* In$_{6}$PAs$_{3}$Sb$_{2}$ (P3m1, trigonal), (0001)-plane biaxial strain: -3.6%: DFT (PBE) strain normal to the (0001) plane 2.121 %
* B2NP (R3m): DFT (PBEsol) volume 8.7 Å³/atom
* CrCS (Pmn21): DFT (PBEsol) longest distance from S to its first shell of neighbours 1.717 Å
* CoAu$_{2}$Cu (C2/m, monoclinic), under +4.5% shear between [100] and [010]: DFT (PBEsol) net magnetic moment 0.44 μB/atom
* rock-salt zirconium mononitride, +2.4% biaxial (001) strain at constant perpendicular cell length: DFT (PBEsol) mean distance to the nearest neighbour 2.276 Å, shortest distance from Zr to its first shell of neighbours 2.276 Å, longest distance from Zr to its first shell of neighbours 2.331 Å
* LuS$_{2}$ (P4/nmm, tetragonal): PET-OMat-S (machine-learned potential) volume 18.7 Å³/atom
* C15 ScAl2 (Fd-3m): DFT (r2SCAN) lattice constant a 7.557 Å, density 3.045 g/cm³, mean distance to the nearest neighbour 2.825 Å; vs lab value: a = 7.58 Å (powder XRD), density 3.017 g/cm³ (X-ray density)
* ordered Ge$_{0.5}$Sn$_{0.5}$O (P4mm, tetragonal): DFT (PBEsol) elastic constant C33 48.06 GPa, elastic constant C44 27.93 GPa
* cubic SrTiO3 (Pm-3m), +0.5% biaxial strain in the (001) plane: DFT (PBE) (remark: without LO-TO splitting) highest zone-center phonon frequency 509 cm-1; vs lab value: unstrained SrTiO3 (cubic perovskite, Pm-3m): highest zone-centre phonon 546.1 cm⁻¹ (single crystal, 300 K, FTIR reflectivity)
* Sr$_{2}$SnS$_{4}$ (Ama2, orthorhombic), (010)-plane biaxial strain: +1.2%: DFT (PBEsol) mean electron effective mass 0.39 m_e
* Ni9In3C (P4/mmm): DFT (PBE) density of states within about 0.4 eV of the Fermi level 0.770 states/eV per atom
* hexagonal lanthanum(III) bromide: DFT (LDA) theoretical band gap 2.94 eV; vs lab value: optical gap 5.4 eV (10 K, synchrotron luminescence excitation spectra)
* CdCu (Amm2, orthorhombic), in the unit cell of AuCu: DFT (LDA) density of states within about 0.2 eV of the Fermi level 0.291 states/eV per atom, mean Fermi velocity 12.68 10⁵ m/s
* In$_{2}$GaP$_{3}$ (Imm2, orthorhombic), +0.8% strain applied along the [010] axis: DFT (PBEsol) mean electron effective mass 0.06 m_e
* A-type scandium(III) oxide: DFT (PBE) (remark: without LO-TO splitting) highest zone-center phonon frequency 536 cm-1; vs lab value: Sc2O3 (Ia-3): highest zone-centre phonon 669 cm⁻¹ (powder, Raman)
* GaAl$_{6}$N$_{7}$ (R3m, rhombohedral), +3% biaxial (0001) strain at constant perpendicular cell length: DFT (LDA) mean electron effective mass 0.38 m_e
* Li$_{6}$CoMnN$_{4}$ (I222, orthorhombic), (001)-plane biaxial strain: +1.5%: DFT (PBEsol) (remark: doubtful) volume 8.8 Å³/atom
* ε-FeSi-type nickel monosilicide: PET-MAD-S 1.6 (machine-learned potential) bulk modulus 164 GPa; vs lab value: bulk modulus 161 GPa (powder, diamond anvil cell XRD at room temperature)
* Al2AsSb (R3m): DFT (PBE) volume 26.8 Å³/atom
* TiWN$_{2}$ (R$\bar{3}$m, rhombohedral): DFT (PBE) lowest optical phonon at the zone centre (negative if imaginary) 119.3 cm⁻¹
* Si$_{6}$Ge$_{5}$C (Cm, monoclinic): DFT (r2SCAN) lattice constant a 6.526 Å, lattice constant b 11.34 Å, lattice constant c 6.523 Å, density 3.960 g/cm³, mean distance to the nearest neighbour 2.186 Å, β of the conventional cell 109.2 °
* ordered MoSe$_{1.75}$Te$_{0.25}$ (Pm, monoclinic), (001)-plane biaxial strain: +4.5%: HSEsol theoretical band gap 0.64 eV
* B3 zinc(II) oxide: LDA+U Poisson's ratio (Hill average) 0.367, longitudinal speed of sound in a polycrystal 6.082 km/s, transverse speed of sound in a polycrystal 2.791 km/s, elastic Debye temperature 424.5 K; vs lab value: ZnO (P63mc): longitudinal speed of sound 6.4 km/s (300 K), Debye temperature 416 K; ZnO (hexagonal, P63mc): Poisson's ratio 0.358 (polycrystal, 293 K); ZnO (wurtzite, P63mc): transverse speed of sound 2945 m/s, or 2.945 km/s
* beta-germanium monotelluride: DFT (PBEsol) bulk modulus 56 GPa; vs lab value: GeTe (R3m): bulk modulus 35 GPa (synchrotron powder XRD in a diamond anvil cell)